Simulation summary

We ran GGA-PBEsol on Pb5S4Se in R-3m and found that its volume is 26 Å3/atom.

When Sn7GeSi4C4 in Cm is calculated with GGA-PBEsol, the volume is 18 Å3/atom.

When Ge3Sn3P6N2 in P-6 is calculated with GGA-PBE, the volume is 23 Å3/atom.

We ran GGA-PBE on the lithium copper hafnium selenide LiCuHf2Se5 in Cmcm and found that its volume is 24 Å3/atom.

When Si3GeC4 in Pm-3m is calculated with GGA-PBE, the volume is 9 Å3/atom.

We ran rigid-ion Morse (force field) on SnGeO4 in I4_1md and found that its volume is 11 Å3/atom.

In experiments on CoFe (Pm-3m), the volume is 11.66 Å³/atom (diffraction). We ran EAM (force field) on the Co-Fe compound CoFe in R-3m and found that its volume is 11 Å3/atom.

We ran SevenNet-0 (machine-learned potential) on Al3Ga5N3Sb3As2 in P3m1 and found that its volume is 21 Å3/atom.

When Sn3SiO8 in C2/m is calculated with PBEsol+D3, the volume is 11 Å3/atom.

When the Al-W-Mo compound AlW2Mo3 in Pm is calculated with EAM (force field), the volume is 16 Å3/atom.

When the vanadium tin sulfide VSnS4 in P2/m is calculated with PBE+D3(BJ), the volume is 19 Å3/atom.

When SnSi2Ge3C6 in Cm is calculated with r²SCAN, the volume is 12 Å3/atom.